Simulation summary

When a neutral Ga vacancy in GaAl3O6 in R3 (40-atom cell) is calculated with PBEsol, the net magnetic moment of the simulation cell (spin only) is 3 μB and the maximum atom-resolved spin moment is 0.293 μB.

When beta-Mn-type Al2CMo3 is calculated with LDA, the near-Fermi-level density of states (DOS, window half-width ≈ 0.4 eV) is 0.662 states/eV per atom.

When a 2D slab of PSi in C2/m (number of layers: 2) is calculated with HSE06@PBE, the calculated Eg is 1.97 eV. Measurements on bulk PSi (Cmc21) find a band gap of 1.71 eV.

We ran HSE06@PBE on Cd3Se2Te in P21 and found that its calculated largest energy gap near the Fermi level is 1.008 eV and its calculated energy gap between occupied and unoccupied states is 1.008 eV.